With HSE06, we obtain for sulvanite-type copper tantalum selenide (space group P-43m, #215) a calculated lowest direct bandgap of 3.03 eV and a calculated band gap in the presence of spin-orbit coupling of 2.43 eV. Experimentally, it has a band gap of 2.43 eV (powder, optical absorption). With HSE06, we obtain for GaInTe3 (space group Cc, #9) a calculated lowest direct bandgap of 1.51 eV, a calculated band gap in the presence of spin-orbit coupling of 1.30 eV, a crystallographic density Dx of 5.41 g/cm³ and an E_hull (compound itself excluded from the hull) of 2 meV per atom. Calculations on chalcopyrite cadmium silicon diphosphide with HSE06 yield a calculated lowest direct bandgap of 2.01 eV. In experiments on it, the smallest direct gap is 2.75 eV (chalcopyrite, 300 K, A, B, C transitions unresolved, electroreflectance). Calculations on ScInS3 (space group Cmc21) with HSE06+D3 yield a calculated lowest direct bandgap of 2.75 eV, a calculated band gap in the presence of spin-orbit coupling of 2.60 eV, a crystallographic density Dx of 3.80 g/cm³ and an E_hull (compound itself excluded from the hull) of 50 meV per atom. Calculations on Lu3B5O12 (space group Pmna, #53) with HSE06 yield a calculated lowest direct bandgap of 7.24 eV. With HSE06, we obtain for Sr3Ga2P4 (space group C2/c) a calculated lowest direct bandgap of 1.85 eV. With HSE06, we obtain for ZrCaN2 (space group R-3m, #166) a calculated lowest direct bandgap of 2.13 eV and a calculated band gap in the presence of spin-orbit coupling of 1.38 eV. With HSE06, we obtain for Y2CaO4 (space group Pnma, #62) a calculated lowest direct bandgap of 5.31 eV. With HSE06, we obtain for GaInHgSe4 (space group I-4, #82) a calculated lowest direct bandgap of 1.66 eV. With HSE06+D3, we obtain for SnCdSbAs (space group Cc, #9) a calculated lowest direct bandgap of 0.37 eV, a calculated band gap in the presence of spin-orbit coupling of 0.22 eV, a crystallographic density Dx of 5.92 g/cm³ and an E_hull (compound itself excluded from the hull) of 27 meV per atom. Calculations on Nb4TiBa6O18 (space group R-3m, #166) (no spin) with r2SCAN yield a calculated lowest direct bandgap of 2.79 eV. With HSE06, we obtain for Al2SiSe (space group I-42d, #122) a calculated lowest direct bandgap of 1.96 eV and a calculated band gap in the presence of spin-orbit coupling of 1.77 eV. With HSE06, we obtain for InZn2AgTe4 (space group I-4, #82) a calculated lowest direct bandgap of 1.33 eV and a calculated band gap in the presence of spin-orbit coupling of 1.05 eV. Calculations on Ga4SnSb2Se (space group I-4) with HSE06 yield a calculated lowest direct bandgap of 0.50 eV and a calculated band gap in the presence of spin-orbit coupling of 0.30 eV. With HSE06, we obtain for SrCaTbBiO6 (space group P21) (remark: 4f levels left out) a calculated lowest direct bandgap of 4.00 eV. Calculations on M-type yttrium orthotantalate with HSE06 yield a calculated lowest direct bandgap of 5.87 eV. Measurements on it find an optical gap of 5.0 eV (single crystal, absorption edge from Tauc plots of polarized transmittance).